Calculated properties

LDA predicts that a 2D sheet of Zn2PBr [R3m] (N = 2 layers) (remark: doubtful) has a workfunction of 4.3 eV. PBE predicts that a neutral Al vacancy defect (site 2 of 2) in ordered In0.5Al0.5As [Ima2] (vs. pure elements, 32 atoms/cell) has a formation energy of 3.5 eV. PBE gives the (110) surface of cubic zirconium nitride (film thickness 14.5 Å) a density of states within about 0.2 eV of the Fermi energy of 0.345 states/eV per atom. PBE predicts that a 2D sheet of ordered W0.5Mo0.5O2 [Cm] (1-layer-thick film) (remark: doubtful: it includes the strain energy of another functional's geometry) has an enthalpy of formation of -1.9 eV per atom. LDA+U gives the (100) surface of TiGeO4 [Pmn2_1] (film thickness 7.3 Å) a calculated electronic band gap of 1.8 eV. Experiment gives bulk Zr0.5Ti0.5O2 (alloy, Pbcn) a band gap of 3.65 eV (diffuse reflectance at room temperature). PBEsol gives the (010) surface of ordered Zr0.5Ti0.5O2 [Pc] (film thickness 5.0 Å) a calculated electronic band gap of 3.3 eV. PBE predicts that the (010) surface of WMoC2S2 [Cm] (3.7 Å film) (remark: doubtful: it includes the strain energy of another functional's geometry) has a surface energy per unit area of -0.7 J m-2. As measured, Sn3N4 (Fd-3m) has an ionisation energy of 5.9 eV (film). LAK gives the (0001) surface of beta-tin nitride (film thickness 5.2 Å) an ionisation energy of 5.8 eV.